First-principles data

[DFT (PBEsol)] tetragonal Ga2AlP2As (No. 119), in the unit cell of In2AlP2As: elastic constant C33 = 78.81 GPa, elastic constant C44 = 46.31 GPa
[PBE+D3(BJ)] hexagonal Ga2TeSe (No. 187): elastic constant C33 = 37.83 GPa, elastic constant C44 = 9.71 GPa
[RPBE] trigonal tellurium (No. 152): elastic constant C33 = 52.03 GPa, elastic constant C44 = 25.02 GPa, Poisson's ratio (Hill average) = 0.256, longitudinal speed of sound in a polycrystal = 2.513 km/s, transverse speed of sound in a polycrystal = 1.439 km/s, elastic Debye temperature = 140.9 K [expt.: C33 71.7 GPa (single crystal), C44 31.8 GPa (single crystal), Poisson's ratio 0.33 (hexagonal), longitudinal speed of sound 2610 m/s (hexagonal, 293 K), transverse speed of sound 1.41 km/s (polycrystal, 98% dense, ultrasonic pulse-echo), Debye temperature 153 K (low temperature limit)]
[DFT (PBEsol)] trigonal InGaP2 (No. 156): elastic constant C33 = 159.9 GPa, elastic constant C44 = 32.49 GPa, Poisson's ratio (Hill average) = 0.272, Vickers hardness (empirical estimate) = 5.949 GPa, longitudinal speed of sound in a polycrystal = 5.278 km/s, transverse speed of sound in a polycrystal = 2.955 km/s
[r2SCAN+D3(BJ)-ATM] rutile iridium(IV) oxide: elastic constant C33 = 676.1 GPa, elastic constant C44 = 116.7 GPa
[DFT-LDA] soda niter (NaNO3): elastic constant C33 = 41.77 GPa, elastic constant C44 = 19.50 GPa [expt.: C33 32.84 GPa (ultrasonic), C44 11.3 GPa (nitratine, single crystal, 298 K)]
[DFT-LDA] trigonal Cd2ZnF6 (No. 164): elastic constant C33 = 170.6 GPa, elastic constant C44 = 54.83 GPa, Poisson's ratio (Hill average) = 0.399, longitudinal speed of sound in a polycrystal = 5.196 km/s, transverse speed of sound in a polycrystal = 2.128 km/s, elastic Debye temperature = 316.4 K
[DFT (PBE)] rhombohedral Al2AsSb (No. 160), at p = 2 GPa: elastic constant C33 = 125.2 GPa, elastic constant C44 = 30.33 GPa
[DFT (PBEsol)] RbYF4 (R-3m): elastic constant C33 = 79.94 GPa, elastic constant C44 = 27.47 GPa, Poisson's ratio (Hill average) = 0.288, longitudinal speed of sound in a polycrystal = 4.675 km/s, transverse speed of sound in a polycrystal = 2.551 km/s, elastic Debye temperature = 331.4 K
[PBE+D3(BJ)] hexagonal hafnium(IV) sulfide (No. 186): elastic constant C33 = 41.01 GPa, elastic constant C44 = 7.78 GPa, Poisson's ratio (Hill average) = 0.245
[DFT (PBE)] Cd2ZnTe3 (I-4m2): elastic constant C33 = 52.24 GPa, elastic constant C44 = 21.50 GPa, Poisson's ratio (Hill average) = 0.316, longitudinal speed of sound in a polycrystal = 3.279 km/s, transverse speed of sound in a polycrystal = 1.700 km/s, elastic Debye temperature = 175.5 K
[DFT (PBE)] hexagonal Ni6AlSn2 (No. 189): elastic constant C33 = 155.7 GPa, elastic constant C44 = 45.28 GPa
[GFN1-xTB (tight binding)] trigonal PbSi3C2Ge2 (No. 156): elastic constant C33 = 202.1 GPa, elastic constant C44 = 32.32 GPa, Poisson's ratio (Hill average) = 0.318, longitudinal speed of sound in a polycrystal = 5.309 km/s, transverse speed of sound in a polycrystal = 2.743 km/s, elastic Debye temperature = 346.5 K
[DFT (PBEsol)] trigonal Cu2GaAlO4 (No. 164): elastic constant C33 = 539.0 GPa, elastic constant C44 = 33.43 GPa, Poisson's ratio (Hill average) = 0.322, longitudinal speed of sound in a polycrystal = 6.840 km/s, transverse speed of sound in a polycrystal = 3.505 km/s, elastic Debye temperature = 534.9 K
[DFT (PBE)] trigonal RbTlSnF6 (No. 156): elastic constant C33 = 24.96 GPa, elastic constant C44 = 4.14 GPa, Poisson's ratio (Hill average) = 0.356, longitudinal speed of sound in a polycrystal = 2.271 km/s, transverse speed of sound in a polycrystal = 1.075 km/s, elastic Debye temperature = 136.4 K
[rVV10] 1T-PtSe2 (P-3m1): elastic constant C33 = 42.36 GPa, elastic constant C44 = 27.21 GPa [expt.: PtSe2 (layered, P-3m1): C33 31.8 GPa (film, low-frequency Raman and coherent phonon spectroscopy)]
[optB88-vdW] rhombohedral cadmium dichloride (No. 166): elastic constant C33 = 26.79 GPa, elastic constant C44 = 7.75 GPa, Poisson's ratio (Hill average) = 0.305
[DFT (PBE)] rhombohedral KSbS2 (No. 166), in the unit cell of KYS2: elastic constant C33 = 69.49 GPa, elastic constant C44 = 26.81 GPa
[DFT (PBEsol)] tetragonal Ba2ZrSnO6 (No. 123): elastic constant C33 = 300.0 GPa, elastic constant C44 = 89.08 GPa, Poisson's ratio (Hill average) = 0.248, longitudinal speed of sound in a polycrystal = 6.529 km/s, transverse speed of sound in a polycrystal = 3.779 km/s, elastic Debye temperature = 514.3 K
[r2SCAN meta-GGA] trigonal Li2F (No. 164): elastic constant C33 = 102.8 GPa, elastic constant C44 = 4.09 GPa, Poisson's ratio (Hill average) = 0.290
[r2SCAN meta-GGA] tetragonal barium aluminum tantalate (No. 123): elastic constant C33 = 240.9 GPa, elastic constant C44 = 133.0 GPa, Poisson's ratio (Hill average) = 0.225, longitudinal speed of sound in a polycrystal = 6.658 km/s, transverse speed of sound in a polycrystal = 3.967 km/s, elastic Debye temperature = 557.9 K
[DFT-LDA] calcite-type gallium orthoborate (No. 167): elastic constant C33 = 286.2 GPa, elastic constant C44 = 96.16 GPa, Poisson's ratio (Hill average) = 0.276, longitudinal speed of sound in a polycrystal = 8.547 km/s, transverse speed of sound in a polycrystal = 4.752 km/s, elastic Debye temperature = 775.4 K
[DFT (PBEsol)] Cs2HgF4 (I4/mmm): elastic constant C33 = 63.37 GPa, elastic constant C44 = 7.53 GPa, Poisson's ratio (Hill average) = 0.356, longitudinal speed of sound in a polycrystal = 2.875 km/s, transverse speed of sound in a polycrystal = 1.359 km/s, elastic Debye temperature = 162.2 K
[DFT-LDA] hexagonal gallium monophosphide: elastic constant C33 = 200.6 GPa, elastic constant C44 = 45.29 GPa, Poisson's ratio (Hill average) = 0.242, Vickers hardness (empirical estimate) = 8.423 GPa, longitudinal speed of sound in a polycrystal = 6.218 km/s, transverse speed of sound in a polycrystal = 3.626 km/s [expt.: GaP (F-43m): Poisson's ratio 0.244 (isotropic average of measured elastic constants), Knoop hardness 9.45 GPa (25 g load, varies by ±1550 MPa with indenter orientation), longitudinal speed of sound 6.33 km/s, transverse speed of sound 3.75 km/s]